First-principles data

Q: What does GGA-PBE give for a Vac(Ga) (q = 0) center in wurtzite gallium nitride (P63mc) (36-atom host supercell)?
A: The calculated widest gap near the Fermi level is 1.533 eV and the calculated gap between filled and empty levels is 0.063 eV.
Experiment gives undoped GaN (wurtzite, P63mc) a band gap of 3.39 eV (298 K).

Q: What does HSEsol give for wurtzite indium phosphide?
A: The calculated widest gap near the Fermi level is 1.287 eV and the calculated gap between filled and empty levels is 1.287 eV.
As measured, InP (P63mc) has a band gap of 1.42 eV (nanostructure, 300 K, photoluminescence).

Q: What does HSE06@PBE give for a Vac(Te) (q = 0) center (site 3 of 4) in Zn3STe2 (P3m1) (36-atom host supercell)?
A: The calculated widest gap near the Fermi level is 0.962 eV and the calculated gap between filled and empty levels is 0.962 eV.

Task: estimate the r²SCAN+D3(BJ) result for a S(P) center (next to 3 Al and 1 Ga) in Ga2Al3P2As3 (Cm) (doped with 25% sulfur).
Answer: calculated widest gap near the Fermi level 1.493 eV and calculated gap between filled and empty levels 0.000 eV

Q: What does HSEsol give for TiSiN2O (P1)?
A: The calculated widest gap near the Fermi level is 3.904 eV and the calculated gap between filled and empty levels is 3.904 eV.

Task: estimate the r²SCANh result for a Mg(i) (q = 0) center in Mg3MnTe4 (P-4m2) (32-atom host supercell).
Answer: calculated widest gap near the Fermi level 1.679 eV, calculated gap between filled and empty levels 0.903 eV, net spin moment of the cell 0.000 μB and largest spin moment on one atom 4.386 μB

Q: What does GGA-PBEsol give for Sb substituting for Se in a sheet of In2SeS (1 in 9)?
A: The calculated widest gap near the Fermi level is 1.304 eV and the calculated gap between filled and empty levels is 0.000 eV.

Task: estimate the LAK result for an Al(Sc) (q = 0) center in MgScAlO4 (R3m) (28-atom host supercell).
Answer: calculated widest gap near the Fermi level 4.382 eV and calculated gap between filled and empty levels 4.382 eV